Computed values

compound & space group & case & functional & result & lab value \\
\hline
PbCuPt$_{2}$O$_{6}$ & #65 & keeping the PbPdPt$_{2}$O$_{6}$ lattice & PBEsol+SOC & largest local spin magnetic moment μ$_{spin}$ 0.256 μ_B; maximum on-site orbital magnetic moment (absolute value) 0.031 μ_B & - \\
Mo2MnNi2Al10 & Cm & - & DFT (PBE) & largest local spin magnetic moment μ$_{spin}$ 2.930 μ_B & - \\
NiAlCl$_{6}$ & #12 & - & r2SCAN+rVV10 & largest local spin magnetic moment μ$_{spin}$ 0.849 μ_B & - \\
K2H4CoSe2O10 & P-1 & on the lattice of K2H4CoS2O10 & DFT (PBEsol) & largest local spin magnetic moment μ$_{spin}$ 2.561 μ_B; median optical transition energy 8.243 eV & - \\
Eu$_{6}$Ag$_{16}$C & #229 & - & PBE+U & largest local spin magnetic moment μ$_{spin}$ 6.740 μ_B & - \\
alpha-Sr$_{2}$CrO$_{4}$ & #139 & ↑↑ spin arrangement & HSE06 hybrid DFT & largest local spin magnetic moment μ$_{spin}$ 1.642 μ_B & - \\
Li$_{3}$CeSb$_{2}$ & #164 & under +2.4% shear between [11$\bar{2}$0] and [1$\bar{1}$00] & r2SCAN+SOC & largest local spin magnetic moment μ$_{spin}$ 0.992 μ_B; maximum on-site orbital magnetic moment (absolute value) 0.206 μ_B & - \\
ZrVSi2O7 & C2 & spins alternating (001) planes & DFT (PBEsol) & largest local spin magnetic moment μ$_{spin}$ 2.493 μ_B; total energy referenced to the ferromagnetically initialised calculation -0.63 meV per V atom & - \\
CeBr$_{3}$ & #176 & - & r2SCAN meta-GGA & largest local spin magnetic moment μ$_{spin}$ 0.987 μ_B & - \\
CsUF6 & R-3 & - & DFT-LDA & largest local spin magnetic moment μ$_{spin}$ 0.930 μ_B & - \\
Cs$_{2}$LiCrH$_{6}$ & #164 & keeping the Rb$_{2}$LiCrH$_{6}$ lattice & CAM-B3LYP & largest local spin magnetic moment μ$_{spin}$ 2.958 μ_B & - \\
Rh$_{4}$CoSi$_{2}$ & #166 & ++− spin pattern & DFT (PBEsol) & largest local spin magnetic moment μ$_{spin}$ 1.716 μ_B; mean density of states in a window of roughly ±0.4 eV centred on E$_{F}$ 0.855 states/eV per atom; spin polarisation of the electronic states near the Fermi level -14.89 % & - \\
Ba$_{3}$Sr$_{2}$V$_{5}$O$_{14}$ & #1 & - & PBE+U & largest local spin magnetic moment μ$_{spin}$ 2.100 μ_B & - \\
A-type Pu$_{2}$O$_{3}$ & - & uniaxially strained by +2.4% along [11$\bar{2}$0] & r2SCAN meta-GGA & largest local spin magnetic moment μ$_{spin}$ 4.333 μ_B; ΔE vs. the undeformed cell 3.365 meV per atom; uniaxial tensile stress (negative in compression) 3.136 GPa & unstrained Pu2O3 (P-3m1): ordered moment 0.6 μB (powder, for Pu, neutron diffraction below the Neel temperature of 19 K) \\
FeGe2F6 & P-1 & -3% biaxial strain in the (001) plane & rev-vdW-DF2 & largest local spin magnetic moment μ$_{spin}$ 3.645 μ_B; ΔE vs. the undeformed cell 4.528 meV per atom; mean in-plane stress σ$_{∥}$ (positive = tensile) -1.250 GPa & - \\
alpha-O & - & under 1.5 GPa pressure & r2SCAN+D3(BJ) & largest local spin magnetic moment μ$_{spin}$ 0.659 μ_B & - \\